Calculated properties

DFT (PBE) gives α-Bi a volume of 36.7 Å³/atom. Experiment gives Bi (R-3m) a volume of 34.99 Å³/atom (4 K, diffraction). r2SCAN meta-GGA gives B1 BaS (-0.5% biaxial strain in the (001) plane) a volume of 32.8 Å³/atom. As measured, unstrained BaS (Fm-3m) has a volume of 32.58 Å³/atom (diffraction). DFT-LDA predicts that tetragonal KHF2 has a volume of 12.2 Å³/atom. In the lab, it shows a volume of 13.68 Å³/atom (diffraction). DFT-LDA predicts that antifluorite Mg2Pb has a volume of 25.5 Å³/atom. Experiment gives Mg2Pb (Fm-3m) a volume of 26.38 Å³/atom (293 K, diffraction). r2SCAN meta-GGA predicts that antifluorite K2Se has a volume of 37.8 Å³/atom. As measured, it has a volume of 37.69 Å³/atom (diffraction). DFT (PBEsol) gives MgZn2S3 [I-4m2] a volume of 20.3 Å³/atom. DFT (PBEsol) predicts that IrPt3 [Pm-3m] has a volume of 14.7 Å³/atom. SevenNet-l3i5 (machine-learned potential) gives RuO2 [P42/mnm] a volume of 10.8 Å³/atom. When it is measured, the volume is 10.46 Å³/atom (diffraction). MEAM (force field) gives cubic diamond (C) (at 15 GPa) a volume of 5.4 Å³/atom. Measurements on C (Fd-3m) at ambient pressure find a volume of 5.67 Å³/atom (diffraction). r2SCAN meta-GGA predicts that C15 Rh2La [Fd-3m] has a volume of 18.7 Å³/atom. As measured, Rh2La (Fd-3m) has a volume of 18.49 Å³/atom (diffraction). PBE+D4 gives antifluorite Rb2S [Fm-3m] (+2.25% uniaxial strain along [001]) a volume of 39.6 Å³/atom. In experiments on unstrained Rb2S (Fm-3m), the volume is 37.31 Å³/atom (diffraction). DFT (PBEsol) predicts that TiS [P63/mmc] has a volume of 14.3 Å³/atom. In the lab, it shows a volume of 15.18 Å³/atom (diffraction). DFT (PBE) gives Li3AuO [Pm-3m] a volume of 12.6 Å³/atom. AM05 predicts that wurtzite GaN [P63mc] (at 12 GPa) has a volume of 10.7 Å³/atom. As measured, GaN (P63mc) at ambient pressure has a volume of 11.52 Å³/atom (diffraction). DFT-LDA predicts that half-Heusler MgPdSb has a volume of 19.9 Å³/atom. r2SCAN meta-GGA predicts that SnPbTe2 [P4/mmm] has a volume of 33.5 Å³/atom. DFT-LDA predicts that ZnSe has a volume of 22.2 Å³/atom. Experimentally, it has a volume of 22.55 Å³/atom (diffraction). DFT (PBEsol) predicts that AlB2-type MgB2 [P6/mmm] (-1.6% biaxial strain in the (11-20) plane) has a volume of 9.2 Å³/atom. In experiments on unstrained MgB2 (P6/mmm), the volume is 9.68 Å³/atom (diffraction). r2SCAN meta-GGA gives Nb2AsP [P-6m2] a volume of 16.8 Å³/atom. DFT (PBE) gives fluorite-type LaH2 (+1% biaxial strain in the (001) plane) a volume of 15.3 Å³/atom. When unstrained LaH2 (Fm-3m) is measured, the volume is 15.17 Å³/atom (diffraction). PET-OMAD-S (machine-learned potential) gives B2 RuSi (+0.75% uniaxial strain along [110]) a volume of 12.3 Å³/atom. rSCAN gives BAlNP [Pmm2] a volume of 11.1 Å³/atom. EAM (force field) gives AuCd-type MoPt a volume of 16.0 Å³/atom. r2SCAN meta-GGA gives half-Heusler TiRhSb [F-43m] a volume of 19.0 Å³/atom.